First-principles data

MgCdHg2Se4 (space group Pm) was studied in DFT (PBEsol), where its volume equals 28.0 Å³ per atom. wurtz-stannite CdCu2SiS4 (uniaxial strain ∥ [010]: +0.75%) was studied in SevenNet-0 (machine-learned potential), where its volume equals 19.6 Å³ per atom. As measured, unstrained CdCu2SiS4 (Pmn21) has a volume of 19.24 Å³/atom (diffraction). Zr2As2S (space group I4/mmm) was studied in PET-MAD-S 1.6 (machine-learned potential), where its volume equals 33.2 Å³ per atom. Cd2Zn2S3Se (space group R3m) was studied in r²SCAN+D4, where its volume equals 23.0 Å³ per atom. Within DFT (PBEsol), PdSiF6 (space group R-3m, no. 166) (remark: doubtful) is found to have a volume of 22.5 Å³ per atom. GaAgPt2 (space group P4/mmm, no. 123) was studied in r²SCAN+SOC, where its volume equals 15.4 Å³ per atom. Within HSE06 hybrid DFT, Lu4O4HF3 (space group Pm) is found to have a volume of 12.4 Å³ per atom. Within r2SCAN meta-GGA, InMgZr2 (space group I4/mmm, no. 139) is found to have a volume of 21.8 Å³ per atom. YNb2Al4 (space group I4/mmm) was studied in MACE-MPA-0 (machine-learned potential), where its volume equals 18.6 Å³ per atom. Within r²SCAN+D3(BJ), aluminium telluride (space group Cc, no. 9) is found to have a volume of 31.7 Å³ per atom. HfBaAs2 (space group P63/mmc, no. 194) was studied in WC, where its volume equals 25.6 Å³ per atom. Within HSE06 hybrid DFT, Mn2SrC2 (space group I4/mmm, no. 139) is found to have a volume of 13.6 Å³ per atom. CaCl2-type platinum(IV) oxide (uniaxial strain ∥ [001]: -4.5%) was studied in HSE06 hybrid DFT, where its volume equals 10.4 Å³ per atom. Within HSE06 hybrid DFT, ZnPd2Cr (space group Fmmm, no. 69) is found to have a volume of 14.8 Å³ per atom. Within mBEEF, GaAg2BS4 (space group I-4, no. 82) is found to have a volume of 18.9 Å³ per atom. Within r2SCAN meta-GGA, SnCdK2S4 (space group I-42m, no. 121) (at p = 6 GPa) is found to have a volume of 22.0 Å³ per atom. Within r2SCAN meta-GGA, AlInCdSe4 (space group I-4, no. 82) is found to have a volume of 28.0 Å³ per atom. Within PET-OMat-S (machine-learned potential), AuAg2TeSe3Br (space group Cm, no. 8) is found to have a volume of 29.2 Å³ per atom. Within DFT (PBEsol), B3N2P (space group C222) (at 1.5 GPa) is found to have a volume of 7.6 Å³ per atom. Within WC, m-zirconium oxide is found to have a volume of 11.7 Å³ per atom. Experimentally, it has a volume of 11.88 Å³/atom (diffraction). Cd3SbBr3 (space group Pm, no. 6) was studied in HSE06 hybrid DFT, where its volume equals 38.8 Å³ per atom. CdMg3Te4 (space group P-43m, no. 215) (at p = 4 GPa) was studied in r2SCAN meta-GGA, where its volume equals 31.3 Å³ per atom. Cs2TlVSe4 (space group I-42m) (-2.25% uniaxial strain along [110]) was studied in DFT (PBEsol), where its volume equals 33.9 Å³ per atom. Within HSE06 hybrid DFT, Mg8SeTe7 (space group P3m1, no. 156) is found to have a volume of 32.8 Å³ per atom.